Relaxed structures from a DFT study of N on Ge's site in GeSi (F-43m)

They can include metastable forms and reference structures, such as a clean host or a free molecule. Learned potentials proposed many of the starting structures, and made any amorphous part.

A periodic cell (Ge26NSi27, atomic moments summing to 0.4 μB), relaxed in r2SCAN with forces of up to 0.13 eV/Å left:
54
Lattice="-8.3202 0 8.3202 0 8.3202 8.3202 -8.3202 8.3202 0" pbc="T T T"
Ge -2.761 2.735 0.042
N -0.312 0.267 0.303
Ge -2.77 0.031 2.746
Ge -0.061 2.735 2.741
Ge -5.66 8.297 2.686
Ge -2.811 5.567 2.793
Si -4.189 4.17 4.17
Si -6.959 6.929 4.16
Si -9.752 9.726 4.189
Ge -8.346 8.316 5.545
Ge -5.551 11.053 5.533
Ge -2.811 2.791 5.574
Ge -5.572 5.55 5.551
Ge -2.7 8.294 5.65
Ge -8.309 2.667 5.655
Si -6.952 4.164 6.935
Si -9.726 6.926 6.928
Si -4.181 6.928 6.94
Si -12.512 9.683 6.921
Si -6.952 9.698 6.932
Si -9.707 12.492 6.926
Ge -5.671 2.667 8.292
Ge -8.345 5.54 8.324
Ge -2.706 5.631 8.312
Ge -11.114 8.307 8.314
Ge -5.564 8.318 8.327
Ge -8.335 11.087 8.315
Ge -5.508 13.805 8.296
Si -15.616 9.534 9.533
Si -9.568 15.596 9.549
Si -9.747 4.189 9.728
Si -12.51 6.924 9.689
Si -6.949 6.927 9.706
Si -9.718 9.694 9.699
Si -4.212 9.729 9.733
Si -12.477 12.448 9.676
Si -6.948 12.492 9.689
Ge -8.336 13.946 11.01
Ge -5.545 5.511 11.051
Ge -8.335 8.307 11.096
Ge -11.106 11.069 11.088
Ge -5.596 11.111 11.114
Si -15.232 12.413 12.415
Si -12.437 15.196 12.417
Si -9.707 6.923 12.494
Si -12.487 9.672 12.471
Si -6.942 9.682 12.495
Si -9.696 12.45 12.463
Ge -16.631 13.801 13.804
Ge -11.076 13.83 13.848
Ge -13.822 16.597 13.802
Si -15.154 15.135 15.131
Si -12.439 12.414 15.219
Si -9.548 9.532 15.603

A periodic cell (Ge26NSi27, charge -2, atomic moments summing to 0.4 μB), relaxed in r2SCAN with forces of up to 0.15 eV/Å left:
54
Lattice="-8.3202 0 8.3202 0 8.3202 8.3202 -8.3202 8.3202 0" pbc="T T T"
Ge -0.05 2.833 2.808
Si -4.176 4.198 4.125
Si -6.943 6.983 4.114
Si -9.742 9.722 4.118
Ge -2.797 2.779 5.503
Ge -5.576 5.581 5.508
Ge -8.325 8.361 5.522
Ge -8.313 2.694 5.618
Si -6.928 4.183 6.914
Si -4.152 6.938 6.912
Si -9.704 6.962 6.913
Si -12.502 9.723 6.88
Si -6.929 9.744 6.924
Si -9.726 12.525 6.889
N -0.287 8.069 8.005
Ge -5.489 2.834 8.255
Ge -8.311 5.572 8.31
Ge -2.706 5.612 8.319
Ge -5.537 8.338 8.3
Ge -11.095 8.36 8.294
Ge -8.328 11.137 8.292
Si -9.532 15.535 9.328
Si -9.708 4.183 9.69
Si -12.503 6.983 9.677
Si -6.916 6.96 9.705
Si -9.696 9.744 9.69
Si -4.152 9.732 9.702
Si -12.448 12.526 9.694
Si -6.939 12.548 9.677
Si -14.559 10.488 10.385
Ge -11.112 5.58 11.044
Ge -2.698 8.298 10.975
Ge -8.357 14.005 10.972
Ge -13.82 8.348 11.119
Ge -8.32 8.339 11.084
Ge -11.083 11.113 11.089
Ge -5.563 11.13 11.056
Ge -13.847 13.879 11.089
Si -9.705 6.936 12.469
Si -12.417 9.716 12.521
Si -6.915 9.732 12.467
Si -15.238 12.516 12.481
Si -9.683 12.515 12.462
Si -12.48 15.317 12.458
Ge -11.101 13.893 13.837
Ge -11.034 8.329 13.905
Ge -5.642 8.298 13.921
Ge -13.851 11.109 13.856
Ge -16.614 13.925 13.905
Si -12.48 12.516 15.252
Si -9.507 9.406 15.432
Si -15.607 15.53 15.401
Ge -11.002 11.015 16.625
Ge -13.966 14.01 16.579

A periodic cell (Ge26NSi27, charge -3), relaxed in r2SCAN with forces of up to 0.20 eV/Å left:
54
Lattice="-8.3202 0 8.3202 0 8.3202 8.3202 -8.3202 8.3202 0" pbc="T T T"
Ge -2.796 2.782 0.034
N -8.012 8.041 0.253
Ge -5.494 2.732 2.784
Si -6.897 6.896 4.13
Si -9.689 9.683 4.126
Si -4.109 4.149 4.167
Ge -8.249 2.786 5.479
Ge -8.288 8.292 5.523
Ge -5.499 5.532 5.566
Ge -11.031 11.087 5.557
Si -6.893 4.124 6.924
Si -9.69 6.908 6.904
Si -4.099 6.921 6.944
Si -12.458 9.69 6.908
Si -6.911 9.7 6.917
Si -9.66 12.527 6.94
Ge -8.296 5.516 8.302
Ge -11.067 8.294 8.308
Ge -5.513 8.312 8.316
Ge -13.932 10.952 8.333
Ge -8.279 11.096 8.318
Ge -10.952 13.972 8.386
Si -15.428 9.35 9.471
Si -9.34 15.51 9.498
Si -9.671 4.121 9.706
Si -12.457 6.898 9.702
Si -6.901 6.909 9.701
Si -9.679 9.704 9.691
Si -4.098 9.669 9.737
Si -12.471 12.464 9.66
Si -6.878 12.495 9.718
Ge -13.891 8.311 11.023
Ge -16.58 10.945 10.977
Ge -8.328 13.9 11.01
Ge -10.96 16.538 11.006
Ge -11.026 5.532 11.102
Ge -8.283 8.314 11.09
Ge -11.084 11.075 11.072
Ge -13.828 13.837 11.096
Si -12.488 9.675 12.43
Si -9.673 12.477 12.435
Si -9.655 6.925 12.507
Si -6.862 9.672 12.502
Si -15.259 12.462 12.453
Si -12.452 15.273 12.471
Ge -11.102 8.287 13.822
Ge -13.847 11.073 13.837
Ge -11.081 13.827 13.836
Ge -16.534 13.977 13.974
Ge -13.907 16.552 13.963
Si -10.396 10.442 14.524
Si -12.476 12.473 15.244
Si -15.404 15.517 15.591
Ge -13.897 13.899 16.593

A periodic cell (Ge63NSi64, charge +1), relaxed in r2SCAN:
128
Lattice="-11.0936 0 11.0936 0 11.0936 11.0936 -11.0936 11.0936 0" pbc="T T T"
Ge -2.707 2.709 0.028
Ge -5.545 5.546 0.007
Ge -8.388 8.39 0.032
N -11.091 11.09 0.001
Ge -2.708 0.029 2.705
Ge -0.027 2.709 2.706
Ge -11.062 8.387 2.707
Ge -8.388 11.063 2.707
Ge -5.553 2.781 2.778
Ge -8.313 5.543 2.779
Ge -2.779 5.551 2.782
Ge -5.543 8.314 2.782
Si -4.161 4.16 4.161
Si -6.93 6.929 4.163
Si -9.702 9.702 4.171
Si -12.486 12.486 4.166
Ge -5.551 0.006 5.546
Ge -8.312 2.78 5.542
Ge -11.087 5.546 5.548
Ge -5.546 5.544 5.546
Ge -0.006 5.547 5.545
Ge -13.864 8.325 5.542
Ge -2.78 8.312 5.544
Ge -11.097 11.094 5.545
Ge -5.546 11.09 5.547
Ge -8.325 13.862 5.545
Ge -2.78 2.779 5.551
Ge -8.313 8.314 5.551
Si -6.93 4.161 6.932
Si -9.709 6.937 6.936
Si -4.162 6.928 6.931
Si -12.483 9.71 6.934
Si -6.935 9.708 6.935
Si -15.254 12.478 6.935
Si -9.711 12.477 6.933
Si -12.479 15.251 6.936
Ge -5.542 2.781 8.316
Ge -13.863 5.545 8.325
Ge -2.779 5.543 8.316
Ge -8.314 5.551 8.312
Ge -16.646 8.325 8.327
Ge -11.098 8.325 8.319
Ge -5.55 8.313 8.313
Ge -13.871 11.094 8.323
Ge -8.325 11.092 8.319
Ge -11.097 13.863 8.321
Ge -5.545 13.862 8.324
Ge -8.326 16.647 8.326
Ge -8.388 0.03 8.39
Ge -11.065 2.708 8.387
Ge -0.03 8.391 8.389
Ge -2.705 11.065 8.387
Si -9.702 4.17 9.702
Si -12.481 6.938 9.708
Si -6.936 6.936 9.707
Si -15.255 9.709 9.711
Si -9.711 9.708 9.705
Si -4.17 9.703 9.7
Si -18.018 12.486 9.704
Si -12.483 12.479 9.707
Si -6.938 12.478 9.705
Si -15.25 15.251 9.712
Si -9.711 15.252 9.705
Si -12.484 18.018 9.702
Ge -8.388 2.708 11.066
Ge -5.55 5.547 11.089
Ge -11.094 5.55 11.092
Ge -13.867 8.325 11.097
Ge -8.325 8.324 11.09
Ge -2.706 8.39 11.062
Ge -16.641 11.097 11.097
Ge -11.097 11.094 11.09
Ge -5.548 11.096 11.089
Ge -13.864 13.865 11.098
Ge -8.326 13.865 11.09
Ge -11.094 16.641 11.093
Si -21 12.28 12.281
Si -12.278 21 12.28
Si -12.484 4.171 12.484
Si -15.25 6.936 12.48
Si -9.708 6.937 12.478
Si -18.016 9.703 12.486
Si -12.478 9.709 12.48
Si -6.935 9.709 12.474
Si -15.25 12.479 12.483
Si -9.71 12.478 12.475
Si -4.17 12.486 12.483
Si -18.061 15.219 12.486
Si -6.938 15.249 12.475
Si -12.479 15.255 12.48
Si -9.702 18.016 12.484
Si -15.219 18.063 12.48
Ge -8.325 5.546 13.862
Ge -11.09 8.326 13.866
Ge -5.545 8.326 13.859
Ge -13.862 11.094 13.868
Ge -8.324 11.093 13.861
Ge -16.644 13.862 13.866
Ge -11.092 13.866 13.862
Ge -13.863 16.647 13.863
Si -12.476 6.938 15.25
Si -18.063 12.48 15.22
Si -6.938 12.478 15.247
Si -20.795 15.22 15.22
Si -9.708 15.25 15.25
Si -12.48 18.063 15.22
Si -15.221 20.798 15.218
Si -15.25 9.708 15.252
Si -9.708 9.713 15.254
Si -12.478 12.483 15.252
Si -15.256 15.258 15.256
Si -18.027 18.029 15.254
Ge -8.326 8.327 16.645
Ge -11.095 11.099 16.643
Ge -13.863 13.865 16.644
Ge -16.645 16.643 16.641
Si -12.484 9.703 18.015
Si -9.7 12.487 18.019
Si -18.027 15.256 18.027
Si -15.257 18.027 18.025
Si -15.218 12.482 18.062
Si -12.483 15.221 18.061
Si -20.801 18.063 18.061
Si -18.062 20.798 18.062
Si -15.22 15.22 20.795
Si -18.062 18.061 20.802
Si -12.281 12.282 20.999
Si -21.002 21.003 21.005

A periodic cell (Ge63NSi64, charge -1), relaxed in r2SCAN with forces of up to 0.13 eV/Å left:
128
Lattice="-11.0936 0 11.0936 0 11.0936 11.0936 -11.0936 11.0936 0" pbc="T T T"
Ge -13.717 11.074 2.643
Ge -5.52 2.751 2.771
Si -4.162 4.174 4.149
Si -6.949 6.939 4.144
Si -9.732 9.751 4.076
Si -12.449 12.506 4.12
Ge -2.775 2.769 5.518
Ge -5.558 5.554 5.535
Ge -13.845 8.31 5.549
Ge -8.352 8.356 5.487
Ge -11.091 11.11 5.524
Ge -8.323 2.751 5.573
Ge -16.629 11.079 5.558
Si -6.942 4.173 6.929
Si -4.175 6.942 6.918
Si -9.716 6.963 6.902
Si -12.474 9.723 6.926
Si -6.951 9.712 6.892
Si -15.258 12.494 6.929
Si -9.7 12.486 6.923
Si -12.483 15.248 6.912
Ge -5.577 2.768 8.32
Ge -13.837 5.524 8.349
Ge -2.804 5.518 8.29
Ge -8.303 5.612 8.29
Ge -16.637 8.31 8.341
Ge -11.091 8.338 8.32
Ge -0.072 8.319 8.296
Ge -5.544 8.357 8.297
Ge -13.87 11.106 8.315
Ge -8.309 11.102 8.31
Ge -11.095 13.87 8.307
Ge -11.018 2.625 8.546
Ge -19.544 11.074 8.469
Si -4.115 9.757 9.615
Si -9.648 4.235 9.699
Si -12.467 6.946 9.719
Si -6.916 6.974 9.691
Si -15.26 9.724 9.712
Si -9.697 9.722 9.705
Si -18.068 12.506 9.738
Si -12.48 12.488 9.704
Si -6.908 12.477 9.703
Si -15.274 15.247 9.703
Si -9.704 15.246 9.703
Si -12.512 17.986 9.673
Si -11.605 1.214 10.583
N -11.368 21.603 10.818
Ge -2.796 8.319 11.02
Ge -8.251 2.917 11.116
Ge -11.074 5.572 11.113
Ge -5.521 5.596 11.084
Ge -13.868 8.339 11.096
Ge -8.305 8.343 11.097
Ge -16.663 11.11 11.095
Ge -11.092 11.103 11.095
Ge -5.506 11.083 11.072
Ge -13.879 13.868 11.091
Ge -8.311 13.856 11.086
Ge -11.105 16.629 11.08
Ge -5.501 16.586 11.09
Ge -8.41 19.438 11.091
Ge -13.642 2.626 11.167
Si -12.319 20.813 12.139
Si -20.972 12.747 12.312
Si -12.485 4.232 12.537
Si -15.283 6.963 12.471
Si -9.692 6.966 12.494
Si -18.109 9.75 12.455
Si -12.481 9.722 12.489
Si -6.908 9.727 12.478
Si -15.263 12.486 12.486
Si -9.7 12.482 12.485
Si -4.114 12.46 12.477
Si -12.481 15.244 12.479
Si -6.916 15.226 12.482
Si -17.963 15.334 12.52
Si -9.697 17.98 12.488
Si -15.223 18.055 12.477
Ge -19.577 11.208 13.702
Ge -16.699 8.355 13.836
Ge -11.094 19.438 13.776
Ge -11.071 2.916 13.94
Ge -13.895 5.611 13.882
Ge -8.29 5.605 13.896
Ge -11.09 8.343 13.882
Ge -13.877 11.103 13.878
Ge -8.311 11.095 13.875
Ge -16.624 13.892 13.886
Ge -11.099 13.856 13.875
Ge -13.861 16.64 13.867
Ge -8.312 16.605 13.874
Ge -16.609 19.439 13.868
Si -15.293 9.712 15.236
Si -18.102 12.502 15.177
Si -12.462 18.022 15.242
Si -15.169 20.811 15.212
Si -12.495 6.974 15.269
Si -9.708 9.728 15.277
Si -12.482 12.478 15.278
Si -6.92 12.474 15.266
Si -9.704 15.226 15.27
Si -20.759 15.335 15.318
Si -15.22 15.253 15.29
Si -17.994 18.073 15.286
Ge -13.889 8.356 16.643
Ge -16.688 11.123 16.594
Ge -11.103 5.597 16.666
Ge -11.115 11.083 16.68
Ge -13.864 13.844 16.696
Ge -19.394 13.891 16.656
Ge -16.623 16.647 16.656
Ge -11.096 16.585 16.686
Ge -19.412 19.44 16.669
Si -15.231 18.016 18.048
Si -12.57 9.757 18.07
Si -15.227 12.402 18.051
Si -9.71 12.46 18.072
Si -17.988 15.252 18.057
Si -20.802 18.056 18.055
Si -18.067 20.811 18.11
Si -12.448 15.139 18.159
Ge -16.584 13.843 19.417
Ge -19.409 16.642 19.415
Ge -13.705 11.267 19.573
Si -15.121 15.14 20.831
Si -18.037 18.022 20.817
Si -21.139 20.813 20.96

A periodic cell (Ge63NSi64, charge +1), relaxed in r2SCAN with forces of up to 0.12 eV/Å left:
128
Lattice="-11.0936 0 11.0936 0 11.0936 11.0936 -11.0936 11.0936 0" pbc="T T T"
Ge -2.674 0.016 2.656
Ge -0.014 2.824 2.821
Ge -2.78 5.53 2.764
Ge -5.558 8.306 2.765
Ge -8.272 11.065 2.821
Si -4.167 4.151 4.152
Si -6.941 6.922 4.153
Si -9.719 9.707 4.161
Si -12.472 12.47 4.158
Ge -5.548 -0.001 5.547
Ge -2.779 2.761 5.536
Ge -5.555 5.533 5.539
Ge -13.857 8.332 5.542
Ge -8.328 8.306 5.536
Ge -2.791 8.296 5.524
Ge -0.007 5.572 5.576
Ge -11.082 11.1 5.555
Ge -5.521 11.074 5.575
Ge -8.302 13.882 5.585
Si -6.941 4.151 6.927
Si -9.713 6.929 6.932
Si -4.172 6.92 6.922
Si -12.474 9.714 6.939
Si -6.947 9.699 6.927
Si -15.254 12.475 6.932
Si -9.7 12.485 6.948
Si -12.483 15.242 6.926
Ge -5.558 2.761 8.315
Ge -13.856 5.538 8.332
Ge -8.33 5.53 8.313
Ge -2.792 5.521 8.303
Ge -16.646 8.332 8.332
Ge -11.087 8.321 8.323
Ge -5.57 8.295 8.303
Ge -0.034 8.346 8.347
Ge -13.862 11.098 8.325
Ge -8.314 11.088 8.325
Ge -11.092 13.87 8.326
Ge -5.528 13.861 8.339
Ge -8.32 16.655 8.339
Ge -2.744 11.049 8.35
Si -9.724 4.158 9.711
Si -12.476 6.94 9.711
Si -6.947 6.922 9.705
Si -15.248 9.714 9.714
Si -9.703 9.708 9.713
Si -4.186 9.683 9.684
Si -18.029 12.469 9.713
Si -12.474 12.482 9.713
Si -6.93 12.479 9.711
Si -15.262 15.241 9.705
Si -9.709 15.261 9.713
Si -12.505 18.006 9.682
N -0.257 10.832 10.829
Ge -8.274 2.821 11.076
Ge -11.087 5.554 11.101
Ge -5.521 5.571 11.087
Ge -13.864 8.321 11.101
Ge -8.313 8.319 11.096
Ge -2.749 8.345 11.057
Ge -16.632 11.1 11.104
Ge -11.09 11.09 11.098
Ge -5.54 11.085 11.086
Ge -2.671 13.744 11.104
Ge -13.862 13.87 11.095
Ge -8.322 13.864 11.092
Ge -5.546 16.636 11.092
Ge -11.1 16.651 11.088
Ge -8.434 19.513 11.095
Si -12.313 20.975 12.148
Si -12.475 4.158 12.464
Si -15.254 6.929 12.475
Si -9.701 6.945 12.486
Si -18.026 9.707 12.468
Si -12.476 9.708 12.485
Si -6.928 9.712 12.48
Si -15.24 12.485 12.488
Si -9.707 12.481 12.481
Si -4.162 12.481 12.478
Si -17.983 15.299 12.53
Si -12.475 15.261 12.479
Si -6.935 15.254 12.476
Si -9.707 18.035 12.48
Si -15.22 18.062 12.489
Si -20.596 12.676 12.684
Ge -11.092 19.51 13.756
Ge -8.3 5.586 13.888
Ge -11.092 8.32 13.875
Ge -5.526 8.341 13.869
Ge -13.863 11.088 13.874
Ge -8.321 11.09 13.867
Ge -16.604 13.882 13.885
Ge -11.096 13.864 13.866
Ge -5.553 13.86 13.861
Ge -8.328 16.634 13.86
Ge -13.85 16.654 13.867
Si -12.482 6.922 15.242
Si -15.262 9.699 15.242
Si -12.469 18.083 15.213
Si -15.193 20.822 15.213
Si -9.708 9.712 15.26
Si -17.982 12.526 15.299
Si -12.478 12.479 15.258
Si -6.934 12.477 15.253
Si -20.75 15.301 15.302
Si -15.223 15.277 15.279
Si -9.712 15.254 15.252
Si -18.001 18.064 15.281
Ge -11.102 11.085 16.648
Ge -8.326 13.861 16.634
Ge -11.098 16.635 16.642
Ge -8.319 8.341 16.662
Ge -13.85 13.861 16.66
Ge -16.628 16.652 16.654
Si -12.503 9.683 18.003
Si -9.709 12.482 18.025
Si -15.244 18.039 18.039
Si -15.222 12.482 18.061
Si -12.466 15.212 18.083
Si -18.003 15.276 18.059
Si -20.791 18.063 18.063
Si -18.069 20.822 18.089
Ge -8.439 11.108 19.515
Ge -11.084 13.746 19.514
Si -15.198 15.212 20.817
Si -18.069 18.085 20.814
Si -12.305 12.148 20.973
Si -21.137 20.981 20.972

A periodic cell (Ge26NSi27, charge -1), relaxed in r2SCAN with forces of up to 0.18 eV/Å left:
54
Lattice="-8.3202 0 8.3202 0 8.3202 8.3202 -8.3202 8.3202 0" pbc="T T T"
Ge -0.038 2.643 2.663
Ge -5.662 8.291 2.673
Ge -2.788 5.538 2.774
Si -6.991 6.893 4.122
Si -9.753 9.652 4.125
Si -4.174 4.156 4.155
Ge -2.757 2.775 5.525
Ge -5.55 5.57 5.526
Ge -8.344 8.292 5.533
Ge -8.311 2.731 5.584
Ge -5.566 11.056 5.555
Ge -2.683 8.281 5.658
Ge -8.339 13.938 5.66
Si -6.929 4.182 6.911
Si -9.732 6.914 6.931
Si -12.473 9.721 6.908
Si -6.957 9.674 6.941
Si -4.147 6.889 6.975
Si -9.749 12.487 6.976
N -7.958 0.318 7.961
Ge -5.595 2.732 8.288
Ge -8.336 5.529 8.319
Ge -11.115 8.308 8.314
Ge -5.553 8.293 8.33
Ge -8.338 11.075 8.327
Ge -5.663 13.936 8.322
Ge -2.681 10.961 8.351
Ge -11.149 13.805 8.421
Si -15.434 9.532 9.338
Si -9.725 4.147 9.712
Si -12.502 6.916 9.701
Si -6.949 6.912 9.718
Si -9.729 9.69 9.715
Si -4.149 9.656 9.741
Si -12.569 12.401 9.748
Si -6.989 12.494 9.732
Si -9.728 15.255 9.687
Ge -8.33 8.307 11.102
Ge -11.134 11.041 11.118
Ge -5.55 11.097 11.062
Ge -13.933 13.809 11.127
Ge -8.438 13.817 11.12
Ge -11.149 16.516 11.126
Si -9.713 6.913 12.491
Si -12.505 9.644 12.5
Si -6.927 9.722 12.463
Si -15.318 12.429 12.508
Si -9.758 12.405 12.544
Si -12.56 15.187 12.54
Ge -5.589 8.328 13.894
Ge -11.138 13.814 13.908
Si -12.511 12.431 15.298
Si -9.361 9.521 15.434
Si -15.423 15.6 15.413

A periodic cell (Ge63NSi64, atomic moments summing to 0.4 μB), relaxed in r2SCAN with forces of up to 0.13 eV/Å left:
128
Lattice="-11.0936 0 11.0936 0 11.0936 11.0936 -11.0936 11.0936 0" pbc="T T T"
Ge -2.752 2.752 0.036
Ge -5.517 5.516 -0.001
N -0.323 0.316 0.329
Ge -11.091 8.437 2.663
Ge -8.44 11.084 2.663
Ge -2.753 0.036 2.754
Ge -5.574 2.792 2.794
Ge -0.035 2.752 2.753
Ge -8.333 5.561 2.773
Ge -2.792 5.572 2.793
Ge -5.562 8.33 2.774
Si -4.172 4.174 4.173
Si -6.94 6.941 4.164
Si -9.71 9.707 4.152
Si -12.506 12.509 4.186
Ge -8.326 8.324 5.549
Ge -11.099 11.098 5.536
Ge -8.318 13.844 5.526
Ge -11.092 16.608 5.518
Ge -8.332 2.772 5.563
Ge -2.792 2.792 5.575
Ge -5.556 5.555 5.558
Ge -2.772 8.33 5.563
Si -6.94 4.164 6.941
Si -9.71 6.932 6.932
Si -4.162 6.94 6.941
Si -12.476 9.707 6.926
Si -6.931 9.709 6.933
Si -15.265 12.481 6.944
Si -9.706 12.475 6.928
Si -12.48 15.266 6.944
Ge -5.562 2.772 8.333
Ge -8.324 5.548 8.326
Ge -2.772 5.56 8.334
Ge -11.095 8.316 8.319
Ge -5.547 8.323 8.328
Ge -13.866 11.088 8.315
Ge -8.315 11.092 8.321
Ge -5.525 13.844 8.32
Ge -11.09 13.863 8.316
Ge -11.075 2.657 8.449
Ge -2.66 11.081 8.445
Si -9.708 4.16 9.711
Si -12.477 6.927 9.708
Si -6.929 6.931 9.712
Si -15.249 9.698 9.699
Si -9.702 9.703 9.705
Si -4.153 9.708 9.712
Si -18.046 12.459 9.701
Si -12.475 12.474 9.702
Si -6.926 12.477 9.71
Si -9.698 15.248 9.7
Si -15.252 15.253 9.707
Si -12.459 18.049 9.702
Ge -8.446 2.655 11.078
Ge -11.099 5.538 11.102
Ge -13.867 8.312 11.093
Ge -8.316 8.315 11.097
Ge -2.659 8.439 11.089
Ge -16.644 11.081 11.084
Ge -11.088 11.086 11.091
Ge -5.536 11.097 11.102
Ge -13.861 13.86 11.088
Ge -8.314 13.863 11.094
Ge -16.638 16.632 11.095
Ge -11.082 16.643 11.083
Si -21.154 12.318 12.317
Si -12.32 21.16 12.321
Si -12.505 4.186 12.506
Si -15.266 6.943 12.481
Si -9.705 6.928 12.48
Si -18.046 9.703 12.461
Si -12.474 9.7 12.476
Si -6.925 9.707 12.479
Si -15.249 12.467 12.469
Si -9.7 12.475 12.478
Si -4.185 12.509 12.508
Si -18.07 15.185 12.457
Si -12.466 15.252 12.469
Si -6.943 15.267 12.482
Si -9.702 18.049 12.46
Si -15.187 18.068 12.46
Ge -19.41 16.611 13.847
Ge -16.615 19.408 13.846
Ge -11.09 8.312 13.869
Ge -13.861 11.083 13.864
Ge -8.313 11.088 13.869
Ge -16.643 13.849 13.852
Ge -11.086 13.86 13.864
Ge -13.852 16.638 13.854
Si -18.069 12.461 15.192
Si -20.798 15.22 15.221
Si -15.241 15.239 15.244
Si -18.001 18.002 15.219
Si -12.46 18.068 15.19
Si -15.22 20.797 15.221
Si -12.479 6.943 15.267
Si -15.252 9.705 15.254
Si -9.697 9.699 15.251
Si -12.468 12.468 15.252
Si -6.942 12.481 15.267
Si -9.705 15.254 15.255
Ge -16.636 11.091 16.639
Ge -11.082 11.081 16.646
Ge -13.851 13.849 16.646
Ge -16.625 16.623 16.628
Ge -11.094 16.632 16.642
Ge -19.389 19.386 16.607
Ge -13.844 19.409 16.617
Ge -16.61 22.182 16.613
Si -12.459 9.702 18.048
Si -9.699 12.46 18.048
Si -18.005 15.221 18.006
Si -20.765 17.982 17.982
Si -15.217 18.003 18.004
Si -17.981 20.762 17.982
Si -15.19 12.46 18.073
Si -12.456 15.187 18.073
Ge -19.391 16.607 19.393
Ge -13.845 16.613 19.412
Ge -22.152 19.366 19.366
Ge -16.606 19.387 19.391
Ge -19.364 22.15 19.366
Si -20.697 20.702 20.697
Si -15.22 15.22 20.799
Si -17.982 17.983 20.768
Si -12.315 12.319 21.155
Ge -19.367 19.368 22.155

A periodic cell (Ge26NSi27, charge +1), relaxed in HSE06:
54
Lattice="-8.3202 0 8.3202 0 8.3202 8.3202 -8.3202 8.3202 0" pbc="T T T"
Ge -2.716 2.719 0.038
Ge -5.587 5.593 0.026
Ge -2.728 0.034 2.724
Ge -0.032 2.723 2.717
Ge -8.302 5.589 2.733
Ge -5.593 8.286 2.726
Ge -5.539 2.778 2.774
Ge -2.775 5.537 2.78
Si -4.158 4.162 4.16
Si -6.932 6.931 4.169
Si -9.709 9.716 4.169
Ge -2.776 2.778 5.544
Ge -5.543 5.538 5.54
Ge -8.321 8.316 5.545
Ge -5.595 0.036 5.598
Ge -8.283 2.724 5.6
Ge -11.096 5.548 5.552
Ge -0.022 5.595 5.592
Ge -2.723 8.283 5.595
Ge -5.553 11.083 5.553
Si -6.933 4.179 6.935
Si -9.707 6.942 6.935
Si -4.173 6.932 6.929
Si -12.466 9.714 6.934
Si -6.944 9.709 6.936
Si -9.708 12.48 6.93
Ge -5.604 2.72 8.286
Ge -8.319 5.556 8.32
Ge -2.732 5.593 8.293
Ge -11.09 8.319 8.327
Ge -5.552 8.319 8.313
Ge -8.32 11.098 8.322
N -8.317 16.631 8.321
Si -15.45 9.513 9.508
Si -9.519 15.454 9.517
Si -9.704 4.179 9.707
Si -12.466 6.931 9.713
Si -6.929 6.94 9.707
Si -9.697 9.708 9.705
Si -4.173 9.711 9.706
Si -12.473 12.482 9.721
Si -6.93 12.481 9.713
Ge -8.316 8.318 11.094
Ge -11.088 11.083 11.087
Ge -13.865 13.865 11.095
Si -9.705 6.932 12.468
Si -12.48 9.723 12.481
Si -6.927 9.717 12.469
Si -15.237 12.483 12.488
Si -9.728 12.484 12.477
Si -12.481 15.249 12.483
Si -12.488 12.482 15.24
Si -9.51 9.518 15.449
Si -15.443 15.459 15.45

A periodic cell (Ge26NSi27, charge -1), relaxed in HSE06:
54
Lattice="-8.3202 0 8.3202 0 8.3202 8.3202 -8.3202 8.3202 0" pbc="T T T"
Ge -2.546 2.56 0.093
Si -4.183 4.169 4.127
Si -6.973 6.955 4.06
Si -9.678 9.725 4.116
Ge -2.815 2.725 5.494
Ge -5.559 5.603 5.473
Ge -0.084 5.557 5.515
Ge -8.322 8.308 5.518
Ge -8.213 2.567 5.762
Si -4.137 6.993 6.829
Si -6.889 4.218 6.904
Si -9.703 6.928 6.928
Si -6.928 9.692 6.918
Si -9.746 12.434 6.883
Si -12.512 9.723 6.952
Si -8.772 1.194 7.856
N -8.578 16.019 8.053
Ge -2.795 5.556 8.224
Ge -5.475 2.907 8.332
Ge -8.309 5.543 8.323
Ge -11.112 8.308 8.309
Ge -5.529 8.291 8.294
Ge -8.336 11.067 8.294
Ge -5.578 13.806 8.296
Si -9.537 15.239 9.375
Si -15.401 9.952 9.548
Si -9.73 4.216 9.74
Si -6.918 6.934 9.712
Si -12.571 6.957 9.659
Si -4.119 9.632 9.722
Si -9.712 9.692 9.704
Si -6.915 12.406 9.714
Si -12.401 12.55 9.746
Ge -14.035 8.404 10.918
Ge -10.954 16.572 11.004
Ge -11.158 5.603 11.071
Ge -8.334 8.291 11.102
Ge -5.528 11.019 11.099
Ge -11.098 11.058 11.114
Ge -8.336 13.805 11.05
Ge -13.826 13.902 11.123
Ge -8.298 2.909 11.153
Si -12.54 9.638 12.412
Si -9.801 6.993 12.491
Si -6.905 9.633 12.511
Si -15.204 12.551 12.549
Si -12.411 15.233 12.537
Si -9.655 12.341 12.567
Ge -11.024 8.511 13.924
Ge -13.838 11.06 13.853
Ge -11.052 13.777 13.896
Ge -13.943 16.57 13.995
Si -12.381 12.342 15.293
Si -15.571 15.239 15.414
